Simulation summary

PBEsol predicts that Cs4MgP2 (R-3m) has an average volume per atom of 44.0 Å³ per atom.
r2SCAN+rVV10 gives ZrWS3Se (Pm) an average volume per atom of 20.6 Å³ per atom.
PET-OMat-S (machine-learned potential) predicts that CaCdPb (P-62m) has an average volume per atom of 28.9 Å³ per atom.
r2SCAN+rVV10+SOC predicts that BaRh2Sb (R-3m) has an average volume per atom of 24.3 Å³ per atom.
r2SCAN predicts that VPt2Pd6 (Fmmm) has an average volume per atom of 14.7 Å³ per atom.
PBEsol gives La4BBrCl4 (C2/m) an average volume per atom of 29.8 Å³ per atom.
MACE-MPA-0 (machine-learned potential) gives SrCa2Zn3 (P4/mmm) an average volume per atom of 26.7 Å³ per atom.
rVV10 predicts that Sn2PtS4Se2 (Cm) (remark: doubtful: it relaxed to a cell whose proportions differ from the given one's by over 8%) has an average volume per atom of 23.2 Å³ per atom.
PBEsol predicts that Pd4Cd2Ag3 (Immm) has an average volume per atom of 16.1 Å³ per atom.
PBEsol gives W2Mo (Cmcm) an average volume per atom of 15.6 Å³ per atom.
r2SCAN+D3(BJ)-ATM gives AlB2 (aluminum diboride) (P6/mmm) an average volume per atom of 8.4 Å³ per atom.
PBEsol gives CaTiF6 (calcium hexafluorotitanate) (C2/m) an average volume per atom of 17.4 Å³ per atom. Experimentally, CaTiF6 (R-3m) has a volume of 16.99 Å³/atom (diffraction).
HSE06 gives Rb4OBr2 (I4/mmm) an average volume per atom of 37.3 Å³ per atom. Experimentally, it has a volume of 36.52 Å³/atom (diffraction).
r2SCAN predicts that Cd2Zn8Se3S5Te2 (C2) has an average volume per atom of 23.3 Å³ per atom.
MACE-MPA-0+D3(BJ) (machine-learned potential) gives Rb2NaMnH6 (P-3m1) an average volume per atom of 16.3 Å³ per atom.
SevenNet-l3i5 (machine-learned potential) gives LiAlCu6 (P4/mmm) an average volume per atom of 12.3 Å³ per atom.
HISS gives Sr2YO3 (C2/m) an average volume per atom of 15.6 Å³ per atom.
PBEsol gives CePtZn (Pnma) an average volume per atom of 19.4 Å³ per atom.
r2SCAN+rVV10 predicts that Sc2ZrTi3Nb2C8 (C2/m) has an average volume per atom of 11.3 Å³ per atom.
r2SCAN predicts that RhCoRu2Ni2 (Cm) has an average volume per atom of 12.3 Å³ per atom.
r2SCAN predicts that Mg3Rh2NiIn3 (P-62m) has an average volume per atom of 17.4 Å³ per atom.
PBEsol gives Co2Pt2Ni3 (C2/m) an average volume per atom of 11.9 Å³ per atom.
PBEsol predicts that Mg6Bi2N (Fm-3m) has an average volume per atom of 20.3 Å³ per atom.
rev-vdW-DF2 predicts that BiSb5Se4S2Te3 (P1) has an average volume per atom of 28.7 Å³ per atom.